First-principles data

r²SCAN predicts that Hf3FeCo2 (P4/mmm, No. 123) has a mean density of states in a window of roughly ±0.2 eV centred on E_F of 0.521 states/eV per atom, a spin polarisation near the Fermi level of 38.29 % and a largest single-site spin moment (m_max) of 1.486 μ_B.
BEEF-vdW gives MnNbO3 (R-3c, No. 167) (ISPIN = 1) a mean density of states in a window of roughly ±0.2 eV centred on E_F of 1.704 states/eV per atom.
HSE predicts that Cd4ZnHgSe5Te (Cm) (-3% uniaxial strain along [001]) has a calculated lowest direct bandgap of 1.066 eV, a strain energy of 3.554 meV/atom and a tension-positive uniaxial stress of -1.215 GPa.
revTPSS gives Sr3HfGeO7 (I4mm, No. 107) a calculated lowest direct bandgap of 3.366 eV.
PBEsol+DMFT predicts that HfFeSb (P63mc, No. 186) has a highest long-lived on-site d-electron moment in the paramagnetic (PM) phase of 0.768 μ_B, a maximum instantaneous local moment of a d shell of 1.823 μ_B and a quasiparticle mass enhancement of 1.809.
r²SCAN0 gives C2N2Se (Pbca, No. 61) a calculated lowest direct bandgap of 5.665 eV.
r²SCAN predicts that Y6As2P3Te (C2/m, No. 12) has a mean density of states in a window of roughly ±0.4 eV centred on E_F of 0.193 states/eV per atom, a G_H of 58.02 GPa, a Young's modulus E in the Hill approximation of 141.3 GPa, a ν_VRH of 0.218, a polycrystalline longitudinal sound velocity of 5.612 km/s and an aggregate shear-wave velocity V_S of 3.370 km/s.
MACE-MPA-0 (machine-learned potential) gives Y3PtAg2 (P4/mmm) an E_form of -0.64 eV/atom.
SevenNet-0 (machine-learned potential) predicts that Cu2SnSeTe2 (Cmc21, No. 36) has a lowest optical phonon frequency at Γ (imaginary shown as negative) of 30.04 cm⁻¹.
r²SCAN predicts that ordered RbNaCuSb0.5P0.5 (Pm, No. 6) has an E_onset (α = 10 μm⁻¹) of 2.029 eV, a reflectance at 589 nm of 28.00 %, an index of refraction n for 589 nm light of 3.157, a 589 nm extinction coefficient of 0.510, an index of refraction n for 193 nm light of 1.044 and a 193 nm extinction coefficient of 1.638.
r²SCAN+rVV10 gives AlIn3N3As (Pm) a mean density of states in a window of roughly ±0.2 eV centred on E_F of 0.089 states/eV per atom.
HSE06+D3 gives LiYBr4 (P2/m, No. 10) (+2% strain applied along the [010] axis) a calculated energy band gap of 4.37 eV.
GGA-PBEsol predicts that La2Pd3CuAl4 (P-4m2) has an E_form of -0.73 eV/atom.
HISS predicts that Fe2Pd3Ni3 (Pmmm) (-2% biaxial strain in the (001) plane) has a calculated energy band gap of 0.00 eV.
HSE06+D3 gives CdSn3O4 (I4mm, No. 107) (pressure: 4 GPa) a cell parameter a of 5.295 Å, a c-axis length of 8.844 Å, a mass per unit volume of 7.132 g/cm3, a mean nearest-neighbour (NN) spacing of 2.164 Å, a distance from cadmium to the closest atom in its first coordination shell of 2.257 Å and a d_max from Cd to its first coordination shell of 2.257 Å.
AM05 predicts that Ag5Cu (P4/mmm) has a mean density of states in a window of roughly ±0.2 eV centred on E_F of 0.264 states/eV per atom, a G_H of 30.58 GPa, a Young's modulus E in the Hill approximation of 84.52 GPa, an elastic constant C11 of 169.7 GPa, an elastic constant C12 of 72.80 GPa and an elastic constant C13 of 114.2 GPa.
GGA-PBEsol gives Cd5HgSTe5 (Pmm2, No. 25) an E_form of -0.36 eV/atom.
HSE predicts that BaBiO3 (Pm-3m) (at 3 GPa) (remark: doubtful: the cells may differ in a second way, such as a distortion that only some of them made, so their differences needn't come from the stated change) has a mean density of states in a window of roughly ±0.4 eV centred on E_F of 0.111 states/eV per atom.
HSE gives ordered La4PtSeTe0.5S1.5 (C2/m, No. 12) ((100) in-plane biaxial strain of -2.25%, no out-of-plane cell relaxation) a calculated energy band gap of 0.00 eV.
GGA-PBEsol gives TaRu2In (Fm-3m) (+2.25% shear strain between [110] and [001]) a strain energy of 3.030 meV/atom and a τ_shear of 2.790 GPa.
GGA-PBEsol gives STO (I4/m, No. 87) (+2% biaxial strain parallel to (001)) a volume per atom of 14.3 Å^3/atom. In experiments on unstrained SrTiO3 (Pm-3m), the volume is 11.85 Å³/atom (diffraction).
SG4 gives WTa2Si2C5 (R3m) (on the lattice of WTi2Si2C5) a mean density of states in a window of roughly ±0.2 eV centred on E_F of 0.384 states/eV per atom.
rVV10 predicts that titanium disulfide (P42/nmc, No. 137) has a K_0 of 25 GPa. Experiment gives TiS2 (P-3m1) a bulk modulus of 45.9 GPa.
LAK gives NaTi2O4 (Pnma) a net magnetic moment μ of 0.14 μ_B/atom.
MACE-MPA-0 (machine-learned potential) predicts that Si13C (Imm2, No. 44) has a Debye temperature from elastic wave velocities of 542.9 K.
GGA-PBEsol gives iron carbodiimide (P-6m2, No. 187) a mean density of states in a window of roughly ±0.4 eV centred on E_F of 0.448 states/eV per atom and a largest single-site spin moment (m_max) of 3.140 μ_B.
LAK gives RbK4CuAs2 (R-3m, No. 166) a calculated lowest direct bandgap of 1.369 eV.
r²SCAN gives PtNi7 (P-6m2, No. 187) a mean density of states in a window of roughly ±0.2 eV centred on E_F of 1.489 states/eV per atom, a spin polarisation near the Fermi level of -79.69 % and a largest single-site spin moment (m_max) of 0.769 μ_B.
GGA-PBEsol predicts that silver (-1.5% biaxial strain parallel to (111)) has a mean density of states in a window of roughly ±0.2 eV centred on E_F of 0.259 states/eV per atom and a ⟨v_F⟩ of 14.29 10⁵ m/s.
r²SCAN gives CuCoC4N4Se4 (I-4, No. 82) a net magnetic moment μ of 0.29 μ_B/atom.
PET-MAD-S 1.6 (machine-learned potential) predicts that CsLaPbF6 (P321, No. 150) (P3 configuration, 40% heteroatomic pairs) has a volume per atom of 17.3 Å^3/atom.
GGA-PBEsol predicts that body-centered cubic silver orthophosphate ((001) in-plane biaxial strain of +2.25%, no out-of-plane cell relaxation) has an optical transition energy (median) of 6.211 eV, a strain energy of 7.079 meV/atom and a mean in-plane normal stress in the tension-positive convention of 3.966 GPa.